Ga5Al(BO3)6 (space group P-1, #2) / G₀W₀@r2SCAN, before the exciton / theoretical G0W0 band gap without excitonic effects 7.60 eV
Rb2MgSiS4 (space group Fddd) / HSE06 hybrid DFT / theoretical band gap 4.07 eV
LiNi4O5 (space group I4/m, #87) / r2SCAN+U / density 6.06 g/cm³ / E_compound − E_competing phases 20 meV/atom / DOS at E_F 0.15 per eV per atom
Ba3Y2Sc2O9 (space group R-3) / DFT (PBE) / theoretical min. direct gap 3.39 eV
PbU2O4Cl4 (space group C2/m) / r2SCAN+rVV10 / V/N 21.8 A^3/atom
MgMnSe2 (space group I-42d, #122) / DFT-LDA / V/N 23.6 A^3/atom
Y2Fe2B2C (space group C2/m, #12) / r2SCAN meta-GGA / V/N 13.3 A^3/atom
LaUN2 (space group R-3m, #166) / r2SCAN meta-GGA / formation energy from the elements -1.59 eV/atom
ZnPdO3 (space group R-3, #148) / vdW-DF-cx / density 6.89 g/cm³
PbLuO2F (space group P21/c, #14) / HSE06 hybrid DFT / theoretical band gap 3.85 eV
HfZrO4 (space group P21, #4) / HSE06 hybrid DFT / theoretical min. direct gap 5.91 eV / theoretical electronic band gap E_g with SOC included 5.71 eV / density 8.24 g/cm³ / E_compound − E_competing phases 23 meV/atom
KLaGeS4 (space group P21, #4) / HSE06 hybrid DFT / theoretical band gap 3.35 eV [expt.: band gap 3.4 eV (monoclinic)]
Hg7O6Cl2 (space group P-1, #2) / r2SCAN+D4 / V/N 19.1 A^3/atom
CdSnSeCl2 (space group Cmcm, #63) / HSE06 hybrid DFT / theoretical min. direct gap 3.08 eV
ZrTa2ReOs2 (space group P4/mmm, #123) / r2SCAN meta-GGA / V/N 16.5 A^3/atom
MnSnCl4 (space group Fdd2, #43) / r2SCAN+U / maximum altermagnetic spin splitting 0.15 eV / avg. altermagnetic splitting ΔE_avg 0.033 eV / energy by which the lowest altermagnetic ordering is favored over its best non-AM competitor 2.5 meV per magnetic atom
MgMn2O4 (space group P4122, #91) / r2SCAN meta-GGA / V/N 10.4 A^3/atom [expt.: MgMn2O4 (I41/amd): volume 10.88 Å³/atom (diffraction)]
Ba2HfSnO6 (space group P4/mmm, #123) / HSE06 hybrid DFT / theoretical min. direct gap 5.17 eV
CsIr2Ge2 (space group I4/mmm) / r2SCAN meta-GGA / modulus of rigidity (G) 27 GPa / Young's modulus 66 GPa
CdGaAlTe4 (space group I-4, #82) / HSE06 hybrid DFT / theoretical min. direct gap 1.61 eV
clinohedrite (CaZnSiO4·H2O) / r2SCAN+rVV10 / density 3.39 g/cm³ / E_compound − E_competing phases -9 meV/atom / cohesive energy E_c 5.09 eV/atom [expt.: density 3.33 g/cm³ (clinohedrite, measured specific gravity)]
Cu2ZnTiSe4 (space group I-42m, #121) / r2SCAN meta-GGA / V/N 22.0 A^3/atom
NaCuI2 (space group I-42d) / HSE06 hybrid DFT / theoretical min. direct gap 3.20 eV
Sr2Sb2O2S3 (space group C2/m, #12) / HSE06 hybrid DFT / theoretical min. direct gap 1.75 eV [expt.: Sr2Sb2O2S3 (P21/c): band gap 2.44 eV (powder, diffuse reflectance)]